Task: estimate the DFT-LDA result for a V_Al^× center (site 2 of 3) in orthorhombic Al6TaTi in Cmmm, no. 65 (+1.5% biaxial strain in the (001) plane ({110} in the parent tetragonal cell), 32-atom supercell).
Answer: density of states within about 0.4 eV of the Fermi level 0.440 states/eV per atom

Task: estimate the r2SCAN+rVV10 result for rhombohedral AgMg in R-3m, no. 166.
Answer: density of states within about 0.4 eV of the Fermi level 0.282 states/eV per atom

Task: estimate the r²SCAN result for orthorhombic Mo2WTaGe4Si4 in Imm2, no. 44.
Answer: density of states within about 0.4 eV of the Fermi level 0.272 states/eV per atom

Task: estimate the GGA-PBEsol result for a Co_Ru center in face-centered cubic Ru (1-in-27 replacement).
Answer: density of states within about 0.4 eV of the Fermi level 1.034 states/eV per atom

Task: estimate the revPBE result for Cd4Se3S in Pm-3m (remark: doubtful).
Answer: density of states within about 0.4 eV of the Fermi level 0.133 states/eV per atom

Task: estimate the r²SCAN result for pyrite CoS2.
Answer: density of states within about 0.4 eV of the Fermi level 0.322 states/eV per atom, spin polarisation near the Fermi level 99.95 % and largest spin moment on one atom 1.049 μB
In experiments on CoS2 (Pa-3), the ordered moment is 0.9 μB (pyrite, for Co, 2 K).

Q: What does r²SCAN give for a neutral Ge vacancy (next to 6 Pd and 3 Ti) in TiPdGe in P31m (27-atom cell)?
A: The density of states within about 0.4 eV of the Fermi level is 0.614 states/eV per atom.

Task: estimate the GGA-PBE result for a Ca_Bi^× center in rhombohedral Bi2Ag4Ca in R-3m, no. 166 (28 atoms per supercell).
Answer: density of states within about 0.4 eV of the Fermi level 0.225 states/eV per atom

Task: estimate the DFT-LDA result for trigonal MoNbS3Se in P3m1, no. 156.
Answer: density of states within about 0.4 eV of the Fermi level 0.364 states/eV per atom

Q: What does r2SCAN+D3(BJ) give for a B_C center (next to 4 Hf and 2 Ta) in tetragonal Ta2HfC3 in I4/mmm, no. 139 (1-in-15 replacement)?
A: The density of states within about 0.4 eV of the Fermi level is 0.277 states/eV per atom.

Q: What does GGA-PBEsol give for a neutral Al vacancy (next to 10 Al and 2 Co) in CoAl5 in P2/m (36-atom cell)?
A: The density of states within about 0.4 eV of the Fermi level is 0.438 states/eV per atom.

Q: What does GGA-PBEsol give for a Mn_Co center in tetragonal CoFe3 in P4/mmm, no. 123 (25% Mn-doped)?
A: The density of states within about 0.4 eV of the Fermi level is 0.904 states/eV per atom, the spin polarisation near the Fermi level is 18.39 %, the net spin moment of the cell is 34.21 μB and the largest spin moment on one atom is 2.364 μB.

Task: estimate the rev-vdW-DF2 result for a Pb_Al center (site 2 of 2) in D022 Al3Nb (1-in-27 replacement) (remark: doubtful: the average over energy may be far from the value at the Fermi level itself, and can even change the other way).
Answer: density of states within about 0.4 eV of the Fermi level 0.166 states/eV per atom

Q: What does RPBE give for a W_Nb center in tetragonal NbTaHfC3 in I4mm, no. 107 (1-in-5 replacement)?
A: The density of states within about 0.4 eV of the Fermi level is 0.322 states/eV per atom.

Q: What does GGA-PBE give for C40 NbSi2 in P6_222, no. 180?
A: The density of states within about 0.4 eV of the Fermi level is 0.330 states/eV per atom.

Task: estimate the GGA-PBE result for Sn substituting for P in KTiPBr2 in P-6m2 (1 in 7).
Answer: density of states within about 0.4 eV of the Fermi level 0.208 states/eV per atom

Task: estimate the GGA-PBE result for a Ge_As center (3-fold site) in hexagonal FeReAs in P-62m, no. 189 (1-in-9 replacement).
Answer: density of states within about 0.4 eV of the Fermi level 0.829 states/eV per atom, spin polarisation near the Fermi level 1.88 %, net spin moment of the cell 0.819 μB and largest spin moment on one atom 0.121 μB

Q: What does GGA-PBE give for an Al_Si center (site 3 of 8) in monoclinic ordered Hf1.5Zr1.5PdSi4 in Pm, no. 6 (12.5% Al-doped)?
A: The density of states within about 0.4 eV of the Fermi level is 0.404 states/eV per atom.

Q: What does DFT-LDA give for Fe6Co2PtNi3 in Amm2?
A: The density of states within about 0.4 eV of the Fermi level is 1.350 states/eV per atom, the spin polarisation near the Fermi level is 3.78 % and the largest spin moment on one atom is 2.343 μB.

Task: estimate the GGA-PBEsol result for an Au_Ag center (site 3 of 3) in trigonal Al3CuAg in P3m1, no. 156 (1-in-9 replacement).
Answer: density of states within about 0.4 eV of the Fermi level 0.303 states/eV per atom

Task: estimate the LDA (VWN) result for hexagonal Co3Ti3Si2Ge in P-6, no. 174.
Answer: density of states within about 0.4 eV of the Fermi level 0.794 states/eV per atom and largest spin moment on one atom 0.000 μB

Task: estimate the GGA-PBEsol result for rock-salt ThN in Fm-3m, no. 225.
Answer: density of states within about 0.4 eV of the Fermi level 0.449 states/eV per atom

Task: estimate the vdW-DF-cx result for tetragonal In8CoLa2 in P4/mmm, no. 123.
Answer: density of states within about 0.4 eV of the Fermi level 0.481 states/eV per atom

Task: estimate the r²SCAN result for orthorhombic NiSi in Pmmn, no. 59.
Answer: density of states within about 0.4 eV of the Fermi level 0.253 states/eV per atom

Task: estimate the WC result for tetragonal rutile VO2.
Answer: density of states within about 0.4 eV of the Fermi level 0.540 states/eV per atom, spin polarisation near the Fermi level 70.45 % and largest spin moment on one atom 0.967 μB

Q: What does GFN1-xTB (tight binding) give for a Se_Zr^× center in hexagonal ZrSSe in P6_3mc, no. 186 (24 atoms per supercell) (remark: doubtful: it relaxed to a cell whose proportions differ from the given one's by over 8%)?
A: The density of states within about 0.4 eV of the Fermi level is 0.460 states/eV per atom.

Task: estimate the r2SCAN+rVV10 result for a Sb_Sn center (site 2 of 6) in monoclinic Sn6Ge3Si5 in Cm, no. 8 (16.7% Sb-doped).
Answer: density of states within about 0.4 eV of the Fermi level 0.231 states/eV per atom

Task: estimate the RPBE result for monoclinic ordered Hf0.25Zr0.25Ti0.5GeSi in C2, no. 5.
Answer: density of states within about 0.4 eV of the Fermi level 0.342 states/eV per atom

Task: estimate the GGA-PBEsol result for tetragonal Mn2CsP2 in I4/mmm, no. 139.
Answer: density of states within about 0.4 eV of the Fermi level 0.673 states/eV per atom, spin polarisation near the Fermi level -59.58 % and largest spin moment on one atom 1.674 μB
When it is measured, the ordered moment is 2.94 μB (for Mn, at 3.5 K, by neutron diffraction, on a powder).

Q: What does DFT-LDA give for Au substituting for Ag (site 1 of 2) in Ag in R-3m (16.7% Au)?
A: The density of states within about 0.4 eV of the Fermi level is 0.277 states/eV per atom.

Q: What does DFT-LDA give for a Sb_Pt center (next to 2 S and 4 Se) in monoclinic ordered PtS0.5Se1.5 in Pm, no. 6 (25% Sb-doped)?
A: The density of states within about 0.4 eV of the Fermi level is 0.359 states/eV per atom.

Q: What does PBE+D3(BJ) give for a Sn_Se^× center in rhombohedral Sn2TiSe6 in R-3, no. 148 (36 atoms per supercell)?
A: The density of states within about 0.4 eV of the Fermi level is 0.343 states/eV per atom.